ZnTe (space group F-43m) (-4.5% uniaxial strain along [110]) was studied in PBEsol, where its calculated band-gap energy equals 1.0 eV. When unstrained ZnTe (cubic, F-43m) is measured, the band gap is 2.26 eV (300 K). Within HSE06, NaTaS3 (space group R3c) is found to have a calculated band-gap energy of 1.4 eV. Ga2AlN3 (space group P63mc) was studied in GW (G₀W₀@PBE), where its calculated band-gap energy equals 3.6 eV. As measured, Ga2AlN3 (alloy, P63mc) has a band gap of 4.09 eV (film, photoluminescence peak). HfTa2NbO8 (space group Imm2) (-2% uniaxial strain along [010]) was studied in PBE, where its calculated band-gap energy equals 0.0 eV. GeBi2Sb2Se7 (space group P-3m1) was studied in HSE06@PBE (remark: doubtful: the step to a band edge, which was taken from another method's bands, may not hold here), where its calculated band-gap energy equals 0.3 eV. Within PBE, lanthanum tantalate (LaTaO4) (space group P-4m2) is found to have a calculated band-gap energy of 2.1 eV. nickel germanate (Ni2GeO4) (space group Fd-3m) (+0.75% biaxial strain in the (001) plane) was studied in r2SCAN, where its calculated band-gap energy equals 2.1 eV. ordered ZrS0.5Se1.5 (space group P3m1) (on the lattice of Sn2SSe3) was studied in B3LYP, where its calculated band-gap energy equals 1.5 eV. Within HSEsol, a two-dimensional structure of hafnium disulfide (HfS2) (-1% uniaxial strain along a shortest lattice vector) is found to have a calculated band-gap energy of 2.0 eV. 2H-MoSSe (space group P63mc) was studied in HSE06@PBE, where its calculated band-gap energy equals 1.2 eV. Experiment gives MoSSe (P3m1) an optical gap of 1.78 eV (film, 1 layer, 0 K, photoluminescence of the neutral exciton). Within optB88-vdW, Sn2ZnSe3 (space group I4/mmm) is found to have a calculated band-gap energy of 0.0 eV. Within PBE, HfTi3O8 (space group Imm2) is found to have a calculated band-gap energy of 2.0 eV.